First-principles data

PBE0 run on CeNiC2 [Amm2] finished: volume = 13.4 Å³/atom
revPBE run on defect chalcopyrite ZnGa2Se4 [I-4] finished: volume = 26.0 Å³/atom
SCAN run on CdI2-type GeI2 [P-3m1] finished: volume = 37.0 Å³/atom; vs measured: GeI2 (P-6m2): volume = 32.94 Å³/atom (diffraction)
DFT (r2SCAN) run on CsHoZnTe3 [Cmcm] finished: volume = 36.6 Å³/atom; vs measured: volume = 35.31 Å³/atom (153 K, diffraction)
DFT (r2SCAN) run on L12 ScAl3 [Pm-3m] finished: volume = 17.0 Å³/atom
r2SCAN+D4 run on monoclinic Ga2S3 finished: volume = 21.5 Å³/atom; vs measured: volume = 21.34 Å³/atom (294 K, diffraction)
r2SCAN0 run on CsMnBr3 [P63/mmc] finished: volume = 33.4 Å³/atom; vs measured: volume = 32.76 Å³/atom (diffraction)
PBE+D3 run on A15 Mo3Al finished: volume = 14.8 Å³/atom